First-principles data

[r2SCAN] RuCuZn₂ [I4/mmm, no. 139]: theoretical density = 9.52 g/cm^3, energy relative to competing phases = 64 meV atom⁻¹, E_coh per atom = 3.36 eV atom⁻¹, total density of states (TDOS) at EF = 0.34 per eV per atom
[HSE06] MgSc2S4 [C2/m]: calculated E_gap = 1.7 eV [measured: MgSc2S4 (Fd-3m): band gap 3.0 eV (powder, 300 K, optical)]
[r2SCAN+U] CsFeO₂ [P2₁/c, no. 14]: magnetisation with non-collinear order allowed = 0.00 T, energy gain of the most stable spin configuration, collinear or otherwise, over ferromagnetic alignment = 324 meV per magnetic atom
[r2SCAN+U] NiFe₂O₄ [Pma2, no. 28]: calculated minimum direct band gap = 1.79 eV
[r2SCAN] Ni₂CuSi₂ [Pmc2₁, no. 26]: average volume per atom = 12 Å^3/atom
[r2SCAN+rVV10] In₂Ge₃Sb₂ [Pmn2₁, no. 31]: theoretical density = 5.54 g/cm^3, energy relative to competing phases = 70 meV atom⁻¹, E_coh per atom = 3.34 eV atom⁻¹, total density of states (TDOS) at EF = 0.01 per eV per atom
[r2SCAN+rVV10] Cs₅KAsI₃ [C2/m, no. 12]: theoretical density = 3.85 g/cm^3, energy relative to competing phases = 38 meV atom⁻¹, E_coh per atom = 2.46 eV atom⁻¹
[HSE06] WO₃ [R3c, no. 161]: calculated minimum direct band gap = 3.66 eV, calculated electronic band gap Eg with SOC included = 3.53 eV [measured: WO3 (P21/c): smallest direct gap 3.5 eV (direct optical gap, photoelectrochemical); WO3 (monoclinic, P21/c): band gap 2.8 eV]
[r2SCAN+rVV10] BiCu₃SnS₄ [Cm, no. 8]: average volume per atom = 23 Å^3/atom
[r2SCAN] MgAl2O4 [R-3m]: average volume per atom = 10 Å^3/atom [measured: MgAl2O4 (Fd-3m): volume 9.87 Å³/atom (diffraction)]
[r2SCAN] LaFe₂SiC [Cmcm, no. 63]: incompressibility = 119 GPa
[r2SCAN] LiSr₂IO₆ [I4/m, no. 87]: magnetization M = 0.0 μB per atom
[r2SCAN] MgSiSb₂(110) surface [I4̄2d, no. 122]: E_surf = 0.6 J/m^2
[r2SCAN] Ti4B2N [P21]: average volume per atom = 11 Å^3/atom
[r2SCAN+rVV10] Tc₂SBr₂Cl₄(301) surface [C2/m, no. 12]: work function = 6.3 eV
[r2SCAN+rVV10] YF3 [P21/m], no spin: formation enthalpy = -4.5 eV atom⁻¹ [measured: YF3 (orthorhombic, Pnma): formation enthalpy -1718 kJ/mol, or -4.451 eV/atom]